Calculated properties

Compound, Symmetry, measured, Theory, Result
hexagonal Al3BC, P63/mmc, -, AFQMC on the volume (with the RPA's size correction), bulk modulus by AFQMC 148 GPa; volume by AFQMC 12.21 Å³ per atom; correction by AFQMC to the volume 1.1 %
tetragonal AlInMgTe4, I-4, -, AFQMC on the volume (with the RPA's size correction), bulk modulus by AFQMC 29.5 GPa; volume by AFQMC 33.35 Å³ per atom; correction by AFQMC to the volume -2.9 %
CsMgCl3, P63/mmc, -, AFQMC on the volume (with the RPA's size correction), bulk modulus by AFQMC 19.7 GPa; volume by AFQMC 27.17 Å³ per atom; correction by AFQMC to the volume -0.8 %
MgZnO2, P3m1, -, AFQMC on the volume (with the RPA's size correction and r2SCAN's curve), bulk modulus by AFQMC 134 GPa; volume by AFQMC 11.90 Å³ per atom
monoclinic CsNaO4Zn3, Cm, -, AFQMC on the volume (with the RPA's size correction), bulk modulus by AFQMC 93.1 GPa; volume by AFQMC 14.21 Å³ per atom; correction by AFQMC to the volume 0.2 %
chalcopyrite LiInSe2, I-42d, -, AFQMC on the volume (with the RPA's size correction), bulk modulus by AFQMC 36.9 GPa; volume by AFQMC 25.63 Å³ per atom; correction by AFQMC to the volume -2.7 %
trigonal AgF3Li2, P-3m1, -, AFQMC on the volume (with the RPA's size correction), bulk modulus by AFQMC 85.4 GPa; volume by AFQMC 10.01 Å³ per atom; correction by AFQMC to the volume 2.7 %
rhombohedral AlCOSc, R-3m, "volume 11.55 Å³/atom (293 K, diffraction)", AFQMC on the volume (with the RPA's size correction), bulk modulus by AFQMC 183.4 GPa; volume by AFQMC 11.63 Å³ per atom; correction by AFQMC to the volume 0.3 %
antiperovskite BiNSr3, -, -, AFQMC on the volume (with the RPA's size correction and r2SCAN's curve), bulk modulus by AFQMC 47.1 GPa; volume by AFQMC 28.16 Å³ per atom
cubic Be3Te4Zn, P-43m, -, AFQMC on the volume (with the RPA's size correction), bulk modulus by AFQMC 57.8 GPa; volume by AFQMC 23.87 Å³ per atom; correction by AFQMC to the volume -1.0 %
hexagonal BrLi3O, P63/mmc, BrLi3O (Pm-3m): volume 13.35 Å³/atom (diffraction), AFQMC on the volume (with the RPA's size correction), bulk modulus by AFQMC 22.9 GPa; volume by AFQMC 15.73 Å³ per atom; correction by AFQMC to the volume -0.3 %
CaZn2N2, P-3m1, -, AFQMC on the volume (with the RPA's size correction), bulk modulus by AFQMC 136.9 GPa; volume by AFQMC 12.35 Å³ per atom; correction by AFQMC to the volume 0.8 %